[GGA-PBEsol] GeSiCSn (space group Pm), -1% biaxial strain in the (010) plane: maximum distance from Si to its first-shell neighbors = 1.882 Å, strain along the (010) plane normal = 0.595 %
[HSE06@PBE] cubic CsI: calculated lowest direct bandgap = 4.667 eV; vs expt.: band gap = 6.4 eV (host lattice of activated phosphor)
[revPBE] NiAg2Zn (space group P4/mmm) (remark: without LO-TO splitting): maximum zone-center phonon frequency (no LO-TO splitting) = 212 cm-1
[r²SCAN] WSeTe, two-dimensional crystal, +1% uniaxial strain along a shortest lattice vector, other dimensions held: EA = 3.70 eV
[PET-OMAD-S (machine-learned potential)] In7P5As2 (space group C2), C2 order with 48% unlike pairs: θD from the mean sound velocity = 272.0 K
[GGA-PBEsol] Cd4As2Se (space group P-6m2): atomic volume = 28.6 Å3/atom
[LDA] Ca4GeBr4 (space group P-43m): formation enthalpy = -1.55 eV per atom
[revTPSS] Co6TaGeSi (space group P-6), spins alternating (0001) planes: D(E) averaged from about 0.2 eV below to about 0.2 eV above EF = 1.230 states/eV per atom, largest single-site spin moment (m_max) = 0.000 μ_B
[PBEsol+SOC] Pd2GeIn (space group C222): D(E) averaged from about 0.2 eV below to about 0.2 eV above EF = 0.499 states/eV per atom, mean magnitude of the group velocity on the Fermi surface = 5.599 10⁵ m/s
[GGA-PBE] orthorhombic LaTiO3 (space group Pnma): mass per unit volume = 6.234 g/cc, mean nearest-neighbour (NN) spacing = 2.113 Å, length of lattice vector a = 5.663 Å, lattice parameter b = 7.923 Å, lattice constant c = 5.575 Å, average nearest-neighbor distance at the 6-coordinate Ti site = 2.027 Å; vs expt.: a = 5.612 Å (polycrystal, powder diffraction, on the paper's own axes)
[revPBE] Ca2FeMoSb4 (space group P-4m2), at 6 GPa: D(E) averaged from about 0.2 eV below to about 0.2 eV above EF = 0.502 states/eV per atom, electron spin polarization in an energy window around EF = -9.50 %, largest single-site spin moment (m_max) = 2.268 μ_B
[PBE+D3(BJ)] HfZrI4Cl4 (space group P2): mean first-shell distance ⟨R⟩ for the I site = 2.858 Å
[PBEsol+D3] CuAu-ordered CuInSe2, +2% biaxial strain in the (001) plane: atomic volume = 24.2 Å3/atom; vs expt.: unstrained CuInSe2 (I-42d): volume = 24.24 Å³/atom (diffraction)
[PET-OMAD-S (machine-learned potential)] BiSbSe3 (space group Immm): atomic volume = 26.2 Å3/atom
[rev-vdW-DF2] Ru3HgC (space group Pm-3m), -1% uniaxial strain along [110] (remark: doubtful): net magnetic moment μ = 0.00 Bohr magnetons per atom
[GGA-PBE] HfTiO4 (space group Pc): formation enthalpy = -3.29 eV per atom; vs expt.: HfTiO4 (orthorhombic alpha-PbO2 type, disordered, Pbcn): formation enthalpy = -2034 kJ/mol (powder, 298 K, oxide-melt solution calorimetry with tabulated oxide enthalpies)
[GGA-PBE] Y2CuS4 (space group I4/mmm) (remark: doubtful: it includes the strain energy of another functional's geometry): formation enthalpy = -1.30 eV per atom
[WC] La2RuAlO6 (space group P4/mmm), at 12 GPa: D(E) averaged from about 0.2 eV below to about 0.2 eV above EF = 0.329 states/eV per atom
[PBE+D3(BJ)] Mo3ReS5Se3 (space group Pm), +1.5% biaxial strain in the (001) plane: D(E) averaged from about 0.4 eV below to about 0.4 eV above EF = 0.292 states/eV per atom, strain-induced change in total energy = 5.186 meV per atom, average in-plane normal stress (+ tensile, − compressive) = 3.186 GPa
[optB88-vdW] chalcopyrite AgInS2 (space group I-42d): calculated Eg = 0.29 eV; vs expt.: band gap = 1.87 eV (300 K)
[GFN1-xTB (tight binding)] hcp Pt (space group P63/mmc) (remark: doubtful: it relaxed to a cell whose proportions differ from the given one's by over 8%): energy relative to fcc = -37.45 meV per atom
[GGA-PBE] Mo4Re2Fe7 (space group R-3m): largest single-site spin moment (m_max) = 1.620 μ_B
[r²SCAN] rutile-type ZrO2, -1.2% biaxial strain in the (100) plane: calculated Eg = 4.09 eV; vs expt.: unstrained ZrO2 (phase not stated): band gap = 5.8 eV (indirect)
[GGA-PBEsol] Ba3SrTa2O9 (space group P-3m1), +2% biaxial strain in the (11-20) plane, other dimensions held: hole eff. mass (directional harmonic avg.) = 1.753 m_e, strain-induced change in total energy = 7.825 meV per atom, average in-plane normal stress (+ tensile, − compressive) = 4.079 GPa
[MACE-MPA-0 (machine-learned potential)] TaNbAsP (space group Imm2), +1.5% biaxial strain in the (001) plane, other dimensions held: strain-induced change in total energy = 10.91 meV per atom, average in-plane normal stress (+ tensile, − compressive) = 6.674 GPa
[GGA-PBE] Ni3Cu2Al5 (space group P4/mmm), +3% uniaxial strain along [110]: length of lattice vector a = 2.961 Å, lattice constant c = 14.49 Å, mass per unit volume = 5.725 g/cc, mean nearest-neighbour (NN) spacing = 2.508 Å, minimum first-shell distance around Cu = 2.569 Å, maximum distance from Cu to its first-shell neighbors = 2.961 Å
[PET-OMAD-S (machine-learned potential)] LiCdC12 (space group P6/mmm): frequency of the lowest Γ-point optical mode (negative values denote imaginary frequencies) = -27.59 cm-1
[GGA-PBE] CoPd3 (space group Pm-3m) (remark: doubtful): D(E) averaged from about 0.2 eV below to about 0.2 eV above EF = 1.616 states/eV per atom, mean magnitude of the group velocity on the Fermi surface = 2.180 10⁵ m/s
[GGA-PBE] Tm3Co3Ga8 (space group Immm): atomic volume = 17.0 Å3/atom
[GGA-PBEsol] DyCo2Si2 (space group I4/mmm): mass per unit volume = 7.915 g/cc, mean nearest-neighbour (NN) spacing = 2.392 Å, length of lattice vector a = 3.828 Å, lattice constant c = 9.638 Å, average nearest-neighbor distance at the 4-coordinate Co site = 2.246 Å; vs expt.: a = 3.936, c = 9.75 Å (diffraction)
[GGA-PBEsol] HfSiC2 (space group P3m1), +2% uniaxial strain along [0001] (remark: doubtful): electron effective mass = 0.37 m_e
[AM05] B2NSb (space group R3m): atomic volume = 11.8 Å3/atom